With PET-OMat-S (machine-learned potential), we obtain for tetragonal Ca2Au4GaGe3 [P-4m2, No. 115] a cell volume per atom of 21.1 A^3/atom.
With GGA-PBEsol, we obtain for orthorhombic PtCuAl2 [Imm2, No. 44] a cell volume per atom of 14.0 A^3/atom.
With r²SCAN, we obtain for Ba2SO [Pmma] (P2/m order with 50% unlike pairs) a cell volume per atom of 26.1 A^3/atom.
With MACE-MPA-0 (machine-learned potential), we obtain for tetragonal strontium dioxide [I4/mmm, No. 139] (uniaxially strained by +1% along [100]) a cell volume per atom of 14.8 A^3/atom. In experiments on unstrained SrO2 (I4/mmm), the volume is 13.76 Å³/atom (diffraction).
With r²SCAN, we obtain for trigonal Ag8Cu [P-3m1, No. 164] a cell volume per atom of 16.7 A^3/atom.
With r²SCAN, we obtain for tetragonal CaCu2O2 [I41/amd, No. 141] a cell volume per atom of 13.1 A^3/atom.
Calculations on trigonal W2VSe4Te2 [P3m1, No. 156] with r2SCAN+rVV10 yield a cell volume per atom of 22.9 A^3/atom.
With r²SCAN, we obtain for trigonal BaPtTeS6 [P-31c, No. 163] a cell volume per atom of 26.5 A^3/atom.
With r2SCAN-L, we obtain for tetragonal YbScRh2Te2 [P-4m2, No. 115] (+0.5% biaxial strain parallel to (001)) a cell volume per atom of 22.0 A^3/atom.
Calculations on tetragonal LaAgSbF [P4/nmm, No. 129] with r²SCAN yield a cell volume per atom of 21.4 A^3/atom.
Calculations on tetragonal InBAsSb [P4/mmm, No. 123] with DFT-LDA yield a cell volume per atom of 19.5 A^3/atom.
With N12, we obtain for Cd2Hg4S3Se3 [Cm] (-1.6% biaxial strain in the (100) plane) a cell volume per atom of 27.0 A^3/atom.